Ba2ScNbO6 (Pmm2) | MACE-MPA-0 (machine-learned potential) | mean atomic volume: 15 A^3/atom
ZrV2N3 (P-3m1) | PET-OMat-S (machine-learned potential) | mean atomic volume: 10 A^3/atom
hexagonal GeSi$_2$C$_3$ (P6$_3$mc) | PBE | mean atomic volume: 11 A^3/atom
trigonal PbZnSe$_2$ (P3m1) | LDA | mean atomic volume: 23 A^3/atom
orthorhombic KLiTa$_2$S$_6$ (Cmmm) | MACE-MPA-0 (machine-learned potential) | mean atomic volume: 22 A^3/atom
orthorhombic SrCaRu$_2$O$_6$ (Amm2) | MACE-MPA-0 (machine-learned potential) | mean atomic volume: 12 A^3/atom
trigonal Hf$_2$WMo$_3$N$_6$ (P3m1) | r2SCAN | mean atomic volume: 11 A^3/atom
beta-zinc metaphosphate, +0.5% [010] uniaxial strain | PET-OMat-S (machine-learned potential) | mean atomic volume: 14 A^3/atom [experiment: unstrained ZnP2O6 (Cc): volume 13.17 Å³/atom (293 K, diffraction)]
trigonal HfZrMoN$_3$ (P3m1) | r²SCAN+SOC | mean atomic volume: 11 A^3/atom
monoclinic Na$_4$Co$_3$O$_6$ (Cm) | PBE+U | mean atomic volume: 14 A^3/atom
cubic Ba$_2$TiSnO$_6$ (Fm$\bar{3}$m), +1.2% (001) biaxial strain | rigid-ion Morse (force field) | mean atomic volume: 14 A^3/atom
zinc telluride | PBE | mean atomic volume: 29 A^3/atom [experiment: volume 28.22 Å³/atom (diffraction)]
8H-silicon carbide (P6$_3$mc), +3% (10$\bar{1}$0) biaxial strain | PBEsol | mean atomic volume: 11 A^3/atom [experiment: unstrained SiC (8-layer polytype, P63mc): volume 10.34 Å³/atom (diffraction)]
orthorhombic LaZrNO$_2$ (Pmma) | r2SCAN | mean atomic volume: 14 A^3/atom
ReCl6 (R-3), -1% uniaxial strain along [0001] | rev-vdW-DF2 | mean atomic volume: 23 A^3/atom
tetragonal BaPbHf$_2$O$_6$ (P4/mmm), P = 5 GPa | PET-OMat-S (machine-learned potential) | mean atomic volume: 14 A^3/atom
monoclinic Na$_3$Bi$_2$ (C2/c), +2.4% [100] uniaxial strain | PBEsol | mean atomic volume: 30 A^3/atom
orthorhombic W$_2$CoB$_2$ (Immm), +0.5% [100] uniaxial strain | PBEsol | mean atomic volume: 10 A^3/atom [experiment: unstrained W2CoB2 (Immm): volume 10.26 Å³/atom (diffraction)]
Fe2P-type Pt2Ge (P-62m) | PET-OMAD-S (machine-learned potential) | mean atomic volume: 15 A^3/atom
monoclinic Ti$_2$P$_2$As$_3$I$_3$ (Cm), -1.5% [010] uniaxial strain | PBE+D3(BJ) | mean atomic volume: 24 A^3/atom
Mo2S3Te (Imm2), at 6 GPa | SevenNet-0+D3(BJ) (machine-learned potential) | mean atomic volume: 17 A^3/atom
rock-salt yttrium nitride (Fm$\bar{3}$m) | PBEsol | mean atomic volume: 14 A^3/atom [experiment: volume 14.65 Å³/atom (diffraction)]
tetragonal SnCd$_3$Se$_2$Te$_2$ (P4mm), -1.6% [110] uniaxial strain | rev-vdW-DF2 | mean atomic volume: 26 A^3/atom
wurtzite aluminum arsenide (P6$_3$mc) | PET-MAD-S 1.6 (machine-learned potential) | mean atomic volume: 23 A^3/atom [experiment: AlAs (F-43m): volume 22.67 Å³/atom (diffraction)]
cubic LuIn$_3$ (Pm$\bar{3}$m), -3.6% (001) biaxial strain | r2SCAN | mean atomic volume: 23 A^3/atom [experiment: unstrained LuIn3 (Pm-3m): volume 23.59 Å³/atom (diffraction)]
hexagonal RbLiTe$_2$ (P6$_3$/mmc), P = 1.5 GPa | PBE | mean atomic volume: 35 A^3/atom
monoclinic SnSiO$_4$ (P2$_1$), -1.5% (010) biaxial strain | PET-MAD-S 1.6 (machine-learned potential) | mean atomic volume: 14 A^3/atom
trigonal Ga$_2$TeSe (P3m1) | r²SCAN+D3(BJ) | mean atomic volume: 27 A^3/atom
orthorhombic NaLa$_4$NiO$_8$ (Cmmm) | PBE+U | mean atomic volume: 14 A^3/atom
monoclinic SnSi$_4$ (Cm) | SevenNet-0 (machine-learned potential) | mean atomic volume: 23 A^3/atom
monoclinic Hf$_3$NbTi$_2$N$_6$ (C2/m) | r2SCAN | mean atomic volume: 11 A^3/atom
trigonal Hg$_2$Zn$_2$S$_3$Se (P3m1) | PET-OMat-S (machine-learned potential) | mean atomic volume: 24 A^3/atom